Calculations on orthorhombic Ga6InP7 (Imm2, #44) with DFT-LDA yield a volume of 20.4 Å³ per atom.
Calculations on Cu2GaAlSe4 (I-42m) with rMS-RPBEl yield a volume of 22.2 Å³ per atom.
With r²SCAN, we obtain for orthorhombic AlInPSb (Pmm2, #25) a volume of 27.1 Å³ per atom.
Calculations on trigonal CGaNSi (P3m1, #156) (cell parameters taken from AlSiCN) with HSE06+BSE yield a refractive index at 589 nm with excitons of 2.579.
Calculations on tetragonal IrLaP (I41md, #109) with PET-OMat-S (machine-learned potential) (remark: without LO-TO splitting) yield a top optical phonon of 351 cm⁻¹.
Calculations on tetragonal AgHfNb (P4/nmm, #129) with PET-OMat-S (machine-learned potential) yield a lowest optical phonon at the zone centre (negative if imaginary) of 64.23 cm⁻¹.
Calculations on rhombohedral ordered InTe0.5Se0.5 (R3m, #160) with PBEsol+D3 (remark: without LO-TO splitting) yield a top optical phonon of 221 cm⁻¹.
Calculations on trigonal Ca2SnTe3 (P-3m1, #164) with r²SCAN yield a hole mass (harmonic mean over directions) of 0.344 m_e.
Calculations on hexagonal Ac2O3 (P-3m1) (at 8 GPa) with GGA-PBEsol yield a volume of 16.6 Å³ per atom. In experiments on Ac2O3 (P-3m1) at ambient pressure, the volume is 18.16 Å³/atom (diffraction).
Calculations on tetragonal La6MnN2Zn (I4/mmm, #139) (under biaxial strain of +2.4% in the (110) plane, other dimensions fixed) with GGA-PBEsol yield a net moment of 0.37 μB per atom.
With AM05, we obtain for tetragonal Cu2IrMg (P4/mmm, #123) a density of states within about 0.2 eV of the Fermi level of 0.539 states/eV per atom and a mean Fermi velocity of 4.966 10⁵ m/s.
With GGA-PBEsol, we obtain for trigonal CGeNbTi (P-3m1, #164) an elastic constant C33 of 303.1 GPa, an elastic constant C44 of 145.5 GPa, a Poisson's ratio (Hill average) of 0.255, a longitudinal speed of sound in a polycrystal of 6.904 km/s, a transverse speed of sound in a polycrystal of 3.959 km/s and an elastic Debye temperature of 549.0 K.
Calculations on triclinic As2Ga7N3Sb2 (P1, #1) with MS2 (remark: doubtful: it includes the strain energy of another functional's geometry) yield an energy of mixing from Ga7N3As4 and Ga7N3Sb4 in the R3 structure of 18.25 meV/atom.
Calculations on tetragonal La2O5Si (I41/amd, #141) with GGA-PBEsol yield a volume of 16.9 Å³ per atom.
Calculations on monoclinic O8Si3Ti (P2/m, #10) with HSE yield a calculated smallest direct gap of 2.788 eV.
With WC, we obtain for triclinic Mg2O3S3ScW (P1, #1) an energy of formation of -1.91 eV per atom.
Calculations on tetragonal Ge2HfO8Sn (I-4, #82) with GGA-PBEsol (remark: doubtful) yield a hole mass (harmonic mean over directions) of 4.632 m_e.
Calculations on tetragonal SnZr2 (I4/mmm, #139) with r²SCAN yield a resistivity at 300 K of 45.0 μΩ cm.
With HSE, we obtain for triclinic RbScSeTe (P1, #1) a calculated band gap of 1.92 eV.
With HSE, we obtain for monoclinic Cl6HgPdTl2 (C2/m, #12) a calculated band gap of 2.82 eV.
With GGA-PBEsol, we obtain for rhombohedral HgS6SeZn6 (R3m, #160) (remark: without LO-TO splitting) a top optical phonon of 335 cm⁻¹.
Calculations on rhombohedral BaTiO3 (R3m) (+1.5% uniaxial strain along [11-20], other dimensions held) with HSE yield a calculated band gap of 3.85 eV. As measured, unstrained BaTiO3 (P4mm) has a band gap of 3.55 eV (polycrystal, optical band gap).
Calculations on rhombohedral Co3GePdSi3 (R3, #146) with SCAN (remark: doubtful: it includes the strain energy of another functional's geometry) yield an energy of formation of -0.37 eV per atom.
With PET-OMat-S+D3(BJ) (machine-learned potential), we obtain for stibnite Sb2S3 (Pnma) a volume of 23.4 Å³ per atom. Experiment gives Sb2S3 (Pnma) a volume of 24.30 Å³/atom (diffraction).